1. Zn₃CoTe₅ (space group P2₁): r²SCAN+rVV10 (remark: the magnetic order is undecided) magnetic moment per atom 0.1 μB per atom
2. Cu₃Au₆Ge₃SiP₅ (space group Pc), spin-restricted: r²SCAN+rVV10 atomic volume 18 Å3/atom
3. Nb₄Fe₇Ge (space group P3̄m1), double counting: fixed, bands: pbesol, kelvin: 600: PBEsol+DMFT at 600 K with a fixed double counting magnetic-ion share of the DMFT DOS at the gap edge where that share is smaller (0 if gapless or if a wide band sets the gap) 0.00 %
4. CrNiC (space group P2₁/m): DFT-r2SCAN E_f 0.1 eV atom⁻¹
5. Na₂RhH₂ (space group I4/mmm): r²SCAN+rVV10 ρ_calc 3.97 g/cc, ΔE vs. competing phases 159 meV per atom, atomisation energy per atom 2.67 eV atom⁻¹, electronic density of states at the Fermi level N(E_F) 0.20 per eV per atom
6. Ni₂Mn₃O₈ (space group Pmn2₁): DFT-r2SCAN atomic volume 10 Å3/atom
7. VNiSi (space group Pnma), double counting: fixed, bands: pbesol, kelvin: 600: PBEsol+DMFT at 600 K with a fixed double counting, paramagnetic band gap of the paramagnetic state from DMFT 0.0 eV, correlation-induced mass enhancement calculated with DMFT 1.45, DMFT-calculated electronic heat capacity coefficient per f.u. 8.7 mJ/(mol K²), largest PM-state long-lived site magnetic moment along one axis calculated with DMFT 0.48 Bohr magnetons, maximum DMFT instantaneous local moment √⟨m_z²⟩ 1.97 Bohr magnetons
8. Ba₄Mn₂Ta₂O₁₁F (space group P4₂/mmc): DFT-r2SCAN maximum local magnetic moment 4.06 Bohr magnetons, magnetization 0.00 T, E(lowest non-FM order) − E(FM) -13 meV per magnetic atom
9. lithium borocarbide (space group P6̄m2): DFT-r2SCAN shear modulus 126 GPa, Young's modulus (Y) 298 GPa
10. VWSn2 (space group P2/c): DFT-r2SCAN magnetic moment per atom 0.0 μB per atom
11. ZrMoO₅ (space group C2/c): DFT-r2SCAN atomic volume 16 Å3/atom
12. BaSm₂CuO₅ (space group P4/mbm): DFT-r2SCAN atomic volume 14 Å3/atom; vs measured: BaSm2CuO5 (Pnma): volume 14.42 Å³/atom (diffraction)
13. ZrTi₂Si (space group I4/mmm): DFT-r2SCAN magnetic moment per atom 0.0 μB per atom
14. Yb₂MnFeO₆ (space group P2₁/c): DFT-r2SCAN E(lowest non-altermagnetic order) − E(lowest altermagnetic order) -40.1 meV per magnetic atom
15. Li3GaP2 (space group Cmce): DFT-r2SCAN r2SCAN-calculated ε_inf 7.16
16. TaMn₂Fe₆ (space group I4₁/amd), (100) face: DFT-r2SCAN surface energy σ 2.4 J/m2
17. SrCoMnN₂ (space group P4₂/mmc): DFT-r2SCAN maximum local magnetic moment 2.96 Bohr magnetons, magnetization 0.37 T, abs((N_↑ − N_↓)/(N_↑ + N_↓)) at E_F 86 %
18. Li5SiP3 (space group P21/c): DFT-HSE06 computed electronic band gap 2.0 eV
19. Gd2SnO5 (space group Cm): r²SCAN+rVV10 E_f -3.1 eV atom⁻¹
20. MnFe₅B₃ (space group C222): DFT-r2SCAN E_f -0.2 eV atom⁻¹
21. VTlH (space group P4/nmm): DFT-r2SCAN E_f -0.1 eV atom⁻¹
22. Fe₃CoSb₄ (space group P3̄m1): DFT-r2SCAN E_f 0.1 eV atom⁻¹
23. KBa₂SrCrTiRu₂O₁₂ (space group R3m): DFT-r2SCAN magnetic moment per atom 0.0 μB per atom
24. Zr₇Ir₂B₁₀ (space group Cmmm): DFT-r2SCAN computed electronic band gap 0.0 eV